Computed values

Formula  Space group  Case  Method  Remark  Result  lab value
YCl  P6$_{3}$mc  -  LDA  -  energy relative to the R-3m structure 92.02 meV/atom  -
ScInAl$_{2}$N$_{4}$  I$\bar{4}$  -  MACE-MPA-0 (machine-learned potential)  -  volume 12.7 Å³/atom  -
BaSrHfTiO$_{6}$  Cm  +1% uniaxial strain along [001]  PBE  -  mean electron effective mass 0.74 m_e  -
Ga2SbAs  P-4m2  -  PBE  -  density 5.199 g/cm³; mean distance to the nearest neighbour 2.579 Å; lattice constant a 4.239 Å; lattice constant c 11.95 Å; mean distance from the Sb site to its 4 nearest neighbours 2.655 Å  -
CdMnS$_{2}$  P3m1  -  SevenNet-0 (machine-learned potential)  not the ground state; without LO-TO splitting  highest zone-center phonon frequency 277 cm-1  -
Ni$_{3}$Ag$_{2}$Cu$_{3}$Al$_{4}$  P3m1  -  vdW-DF-C09  doubtful: it includes the strain energy of another functional's geometry  formation energy -0.24 eV/atom  -
51R-SiC  R3m  -0.75% uniaxial strain along [0001]  r²SCAN+rVV10  -  calculated smallest direct gap 3.489 eV  unstrained SiC (cubic, F-43m): smallest direct gap = 6.0 eV (300 K)
HfMoO$_{5}$  Pm  +3% biaxial strain in the (001) plane, other dimensions held  PBE  doubtful: the k-points may have missed a band edge, or a crossing of bands  mean electron effective mass 1.40 m_e  -
Cs$_{2}$CuF$_{4}$  I4/mmm  -  PBE  doubtful: the cells may be in different spin or electronic states, so their differences needn't come from the stated change  net magnetic moment 0.14 μB/atom  -
Mn$_{4}$TiVO$_{8}$  P1  -  r2SCAN  -  net magnetic moment 0.07 μB/atom  -
TaNb5P6  Pmm2  -  PET-OMAD-S (machine-learned potential)  -  shear modulus (Hill average) 102.3 GPa; Young's modulus (Hill average) 257.7 GPa  -
B2 TiFe  -  -  revPBE  -  volume 13.2 Å³/atom  volume = 13.18 Å³/atom (diffraction)
rock-salt TaC  -  -  LDA  -  volume 10.7 Å³/atom  volume = 11.04 Å³/atom (diffraction)
AgInBi  Imm2  +1% uniaxial strain along [010]  r²SCAN+rVV10  -  density of states within about 0.2 eV of the Fermi level 0.404 states/eV per atom; mean Fermi velocity 10.10 10⁵ m/s  -
Li9P2N  R-3m  -  GLLB-SC  -  hole mass (harmonic mean over directions) 1.071 m_e  -
LaI3  P63/m  -  PBE  -  density 5.221 g/cm³; mean distance to the nearest neighbour 3.298 Å; lattice constant a 9.089 Å; lattice constant c 4.620 Å; mean distance from the I site to its 11 nearest neighbours 3.828 Å  LaI3 (Cmcm): density = 5.63 g/cm³